Within rVV10, h-boron nitride in P63/mmc, No. 194 (-0.75% [1-100] uniaxial strain) is found to have a cell volume per atom of 9.1 Å3/atom. In the lab, unstrained BN (P63/mmc) shows a volume of 9.04 Å³/atom (diffraction).
Within r²SCAN+SOC, tetragonal Pt3CaSi in I4mm, No. 107 is found to have a cell volume per atom of 17.7 Å3/atom.
Within r2SCAN, arsenopyrite-type FeAsSe is found to have a cell volume per atom of 15.7 Å3/atom.
Within r2SCAN, Pb3SrO4 in Cmmm is found to have a cell volume per atom of 17.6 Å3/atom.